In2PSb (space group No. 160) by rSCAN -> density of states within about 0.2 eV of the Fermi energy 0.025 states/eV per atom
TiHfTe4 (space group No. 164) by PBE -> density of states within about 0.2 eV of the Fermi energy 0.382 states/eV per atom
V2O2Se (space group No. 109), at 4.5 gigapascals by r²SCAN -> density of states within about 0.2 eV of the Fermi energy 0.611 states/eV per atom, spin polarization near EF 66.24 %, maximum local spin moment 1.567 Bohr magnetons
VMoS4, two-dimensional structure, uniaxially strained in-plane by -0.8%, normal to a shortest lattice vector by PW91 -> density of states within about 0.2 eV of the Fermi energy 0.527 states/eV per atom
SnAg3 (space group No. 187) by r²SCAN -> density of states within about 0.2 eV of the Fermi energy 0.261 states/eV per atom, average band velocity magnitude at EF 12.95 10⁵ m/s
SnCdPAs (space group No. 160), uniaxial strain ε = -1.6% along [0001] by PBE+D3 -> density of states within about 0.2 eV of the Fermi energy 0.230 states/eV per atom, average band velocity magnitude at EF 3.536 10⁵ m/s, strain-induced change in total energy 1.603 meV per atom, σ_uniaxial (tensile > 0) -1.188 GPa
TiMoRu3Ir3 (space group P4mm) by PBEsol -> density of states within about 0.2 eV of the Fermi energy 0.807 states/eV per atom
ZnCu2Ni (space group No. 123) by PBEsol -> density of states within about 0.2 eV of the Fermi energy 0.278 states/eV per atom, average band velocity magnitude at EF 6.339 10⁵ m/s
ferrous oxide (space group No. 131) by PBE (remark: not the ground state) -> density of states within about 0.2 eV of the Fermi energy 0.898 states/eV per atom, spin polarization near EF -65.89 %, maximum local spin moment 2.086 Bohr magnetons, total energy with respect to the NaCl-type structure -40.52 meV per atom [observed: FeO (Fm-3m): ordered moment 4.03 μB (for Fe, for the composition Fe₀.₉₉O, at 8 K, by neutron diffraction, on a powder)]
Cd2ScAsO6 (space group No. 123) by PBEsol (remark: doubtful) -> density of states within about 0.2 eV of the Fermi energy 0.017 states/eV per atom
AlCdBaSi2 (space group No. 156) by revTPSS -> density of states within about 0.2 eV of the Fermi energy 0.454 states/eV per atom
cadmium germanium phosphide (space group No. 160), using the CdSnP2 cell parameters by AM05 -> density of states within about 0.2 eV of the Fermi energy 0.257 states/eV per atom, average band velocity magnitude at EF 3.332 10⁵ m/s
InNi2Sb (space group No. 4), at 9 gigapascals by LDA -> density of states within about 0.2 eV of the Fermi energy 0.415 states/eV per atom
ZnRhY2 (space group No. 123), +1.5% (001) biaxial strain by PBE (remark: doubtful) -> density of states within about 0.2 eV of the Fermi energy 0.733 states/eV per atom, average band velocity magnitude at EF 4.401 10⁵ m/s
Sn4Si3C (space group No. 156) by optB88-vdW -> density of states within about 0.2 eV of the Fermi energy 0.273 states/eV per atom
In2Au3 (space group No. 164), -1% (0001) biaxial strain by PBEsol -> density of states within about 0.2 eV of the Fermi energy 0.300 states/eV per atom
B2 AgSc by PBE+D2 -> density of states within about 0.2 eV of the Fermi energy 0.859 states/eV per atom, average band velocity magnitude at EF 4.347 10⁵ m/s, GH 33.12 GPa, aggregate Young's modulus Y (VRH) 87.61 GPa, C11 120.8 GPa, C12 63.15 GPa
Cd2Cu3Co3N2 (space group No. 115), +2.4% (001) biaxial strain by PBE -> density of states within about 0.2 eV of the Fermi energy 0.453 states/eV per atom, spin polarization near EF -39.69 %, maximum local spin moment 1.037 Bohr magnetons, strain-induced change in total energy 10.23 meV per atom, mean in-plane stress σ∥ (positive = tensile) 5.539 GPa
Ti2Zr (space group No. 191), +1.5% (0001) biaxial strain by r²SCAN -> density of states within about 0.2 eV of the Fermi energy 0.924 states/eV per atom, average band velocity magnitude at EF 2.310 10⁵ m/s, strain-induced change in total energy 5.382 meV per atom, mean in-plane stress σ∥ (positive = tensile) 3.289 GPa
B2 FeCo (space group Pm-3m) by SCAN -> density of states within about 0.2 eV of the Fermi energy 0.370 states/eV per atom, average band velocity magnitude at EF 6.320 10⁵ m/s, spin polarization near EF -28.61 %, maximum local spin moment 2.987 Bohr magnetons [observed: ordered moment 3 μB (B2, for Fe, ordered alloy, approximate value, polarised neutron diffraction)]
SiC3 (space group No. 25), at 2 gigapascals by r²SCAN -> density of states within about 0.2 eV of the Fermi energy 0.046 states/eV per atom
tantalum monocarbide (space group No. 194), at 10 gigapascals by r²SCAN -> density of states within about 0.2 eV of the Fermi energy 0.351 states/eV per atom
rutile WO2 (space group P42/mnm) by revPBE -> density of states within about 0.2 eV of the Fermi energy 0.299 states/eV per atom
IrAl7 (space group C2/m), at 3 GPa by PBEsol -> density of states within about 0.2 eV of the Fermi energy 0.416 states/eV per atom